Calculated properties

crystal & symmetry & case & theory & remark & result & experiment \\
\hline
InGaBP3 & Imm2 & - & GGA-PBEsol & doubtful: the gap is so narrow that the bands may be inverted & hole mass (harmonic mean over directions) 0.206 m_e & - \\
zinc blende GeSi & - & at 2 GPa & LDA & - & hole mass (harmonic mean over directions) 0.170 m_e & - \\
perovskite KO$_3$Ta & - & at 5 GPa & LDA & doubtful & hole mass (harmonic mean over directions) 1.377 m_e & - \\
stishovite (SiO2) & P42/mnm & - & GGA-PBEsol & - & hole mass (harmonic mean over directions) 1.223 m_e; shear modulus (Hill average) 211.3 GPa; Young's modulus (Hill average) 511.4 GPa; elastic constant C11 424.8 GPa; elastic constant C12 199.9 GPa; elastic constant C13 184.3 GPa & shear modulus 220 GPa (ultrasonic sound velocities), Young's modulus 531 GPa (ultrasonic sound velocities), C11 466 GPa (stishovite, Brillouin scattering), C12 211 GPa (stishovite (rutile structure), 298 K), C13 203 GPa (stishovite (rutile structure), 298 K) \\
ScAlN2 & R3m & - & GGA-PBEsol & doubtful & hole mass (harmonic mean over directions) 2.224 m_e & - \\
zinc blende SeZn & F$\bar{4}$3m & - & PW91 & - & hole mass (harmonic mean over directions) 0.217 m_e & hole mass 0.6 m_e (density-of-states) \\
GaAlSb2 & P-4m2 & -1.2% biaxial strain in the (001) plane & PBEsol+D3(BJ) & - & hole mass (harmonic mean over directions) 0.115 m_e; energy relative to the unstrained cell 2.171 meV/atom; mean in-plane stress, positive in tension -1.054 GPa & - \\
Al$_3$Ba$_3$Ge$_2$H$_3$Si & R3 & - & r²SCAN+D3(BJ) & - & hole mass (harmonic mean over directions) 0.737 m_e & - \\